Calculated properties

Formula & Symmetry & System & Functional & Remark & Result & lab value \\
\hline
Ti$_4$AlGeC$_2$ & P-6m2 & - & DFT-PBEsol & - & density of states within about 0.2 eV of the Fermi energy 0.383 states/eV per atom & - \\
Ga$_2$Al$_3$As$_5$ & Cm & - & DFT-PBEsol & - & volume 23 Å³ per atom & - \\
CsMgIrCl$_6$ & P312 & - & DFT (r2SCAN) & - & heat of formation -1.5 eV atom⁻¹ & - \\
AgCo$_2$Cu$_2$Al$_5$ & C2/m & - & DFT (r2SCAN) & - & calculated density 5.865 g/cm³; mean nearest-neighbour (NN) spacing 2.445 Å; a-axis lattice constant 12.05 Å; b-axis lattice constant 4.030 Å; length of lattice vector c 6.720 Å; lattice parameter β (conventional cell) 122.2 deg & - \\
IrPtGe$_2$Si$_2$ & R-3m & ε$_{biax}$ = +2.4% in the (0001) plane, all other strains zero & TM & - & density of states within about 0.2 eV of the Fermi energy 0.232 states/eV per atom & - \\
Pt2NiAl3 & R3m & - & PET-OMat-S (machine-learned potential) & - & bulk elastic modulus 132 GPa & - \\
CTi$_2$ & P-3m1 & - & hybrid DFT (HSE06) & - & bulk elastic modulus 154 GPa & - \\
Ir$_5$Ni$_3$ & I-4m2 & (001) in-plane biaxial strain of -1.6% & TM & - & density of states within about 0.2 eV of the Fermi energy 1.520 states/eV per atom & - \\
La$_2$GaTe & R-3m & - & DFT (r2SCAN) & - & calculated density 5.975 g/cm³; mean nearest-neighbour (NN) spacing 3.189 Å; a-axis lattice constant 4.380 Å; length of lattice vector c 23.84 Å; shortest Ga nearest-neighbor distance 3.161 Å & - \\
Ag$_2$AlO$_4$ & I4$_1$/a & in the unit cell of Ag$_2$InO$_4$ & DFT (r2SCAN) & - & mean nearest-neighbour (NN) spacing 1.977 Å; avg. NN distance at the Al site (8 neighbors) 2.291 Å & - \\
La$_2$PdAs$_2$ & P6$_3$/mmc & at a pressure of 1 GPa & DFT-PBEsol & - & optical reflectance for 589 nm light 38.40 %; optical constant n at 589 nm 3.466; extinction coefficient κ (λ = 589 nm) 1.601; optical constant n at 193 nm 1.727; extinction coefficient κ (λ = 193 nm) 2.302 & - \\
Ti$_5$TaSb$_2$ & P-4m2 & uniaxially strained by -1% along [001] & DFT-PBEsol & doubtful: the average over energy may be far from the value at the Fermi level itself, and can even change the other way & density of states within about 0.2 eV of the Fermi energy 1.544 states/eV per atom & - \\
BaAgPO$_4$ & I-4 & - & HSE06+BSE & - & lowest direct exciton binding energy 1.305 eV; E$_X$ (lowest bright state) 3.187 eV; optical reflectance for 589 nm light 6.794 %; optical constant n at 589 nm 1.705 & - \\
Sr2Cd3ZnGa4 & P-4m2 & - & DFT-PBEsol & doubtful & density of states within about 0.2 eV of the Fermi energy 0.344 states/eV per atom & - \\
CsIBr$_6$ & P-1 & - & DFT-PBEsol & - & volume 39 Å³ per atom & - \\
Cr$_4$Cu$_2$CN & Pmm2 & uniaxially strained by -1.5% along [001] & PBEsol+DMFT & doubtful: differences from other cells or methods may come from unequal k-meshes, smearings or other settings & max. long-lived d moment (PM state) 0.866 μB; largest equal-time local magnetic moment of any d shell 2.257 μB; quasiparticle mass enhancement factor m*/m$_b$ 1.602 & - \\
TaTi2Se4Te2 & P3m1 & - & DFT (LDA) & doubtful: the average over energy may be far from the value at the Fermi level itself, and can even change the other way & density of states within about 0.2 eV of the Fermi energy 0.861 states/eV per atom & - \\
Sc$_2$Au$_2$Ag$_3$ & C2/m & - & PET-MAD-S 1.6 (machine-learned potential) & - & heat of formation -0.5 eV atom⁻¹ & - \\
SnTiSe4 & P-42c & at 3 GPa & DFT (r2SCAN) & - & volumetric strain -10.82 % & - \\
Ag$_2$CdSnSe$_3$Te & Ama2 & - & DFT (r2SCAN) & - & volume 30 Å³ per atom & - \\
NbSnS2Se2 & C2/m & +4.5% shear strain between [010] and [001] & PBEsol+DMFT & - & calculated band gap 0.0 eV & - \\
Fe3B & I-42m & - & MVS & - & magnetic moment per atom 1.8 μB/atom & - \\
hafnium triselenide (HfSe$_3$) & Cmcm & (010) in-plane biaxial strain of +1% & HSE06+D3 & - & longest center-to-vertex distance in the Hf coordination polyhedron 2.875 Å; lattice strain Δd/d$_0$ of the (010) planes -0.455 % & - \\
La$_3$NbO$_7$ & Pnma & (100) in-plane biaxial strain of -2.4% & PET-OMat-S (machine-learned potential) & - & volume 15 Å³ per atom & unstrained La3NbO7 (Pnma): volume 14.94 Å³/atom (diffraction) \\
CsZnInCl$_6$ & P312 & - & hybrid DFT (HSE06) & - & average electron effective mass 0.68 mₑ & - \\
TaNb$_6$Co$_6$ & R-3m & - & SevenNet-l3i5 (machine-learned potential) & - & min. optical phonon freq. at Γ (imag. as negative) 47.73 cm-1 & - \\
KYIn$_2$Cl$_6$ & R3 & +1.5% shear deformation between [1-100] and [0001] & DD-RSH-CAM & - & calculated band gap 5.8 eV & - \\
ZnAl4As4Se & R3m & - & vdW-DF & - & calculated minimum direct energy gap 1.835 eV & - \\
Ti$_5$Cu$_6$Al & Immm & - & MACE-MPA-0 (machine-learned potential) & - & volume 14 Å³ per atom & - \\
calcium hydride fluoride (CaHF) & P4/nmm & - & hybrid DFT (HSE06) & - & calculated band gap 3.8 eV & - \\
Co2IrNi2Al5 & Amm2 & - & vdW-DF-cx & - & calculated band gap 0.0 eV & - \\
FrKLuAgCl$_6$ & F-43m & - & DFT-PBEsol & - & optical constant n at 193 nm 2.153; extinction coefficient κ (λ = 193 nm) 1.069; direction-averaged n(0) 1.817; birefringence Δn (n$_e$ − n$_o$) 0.000 & - \\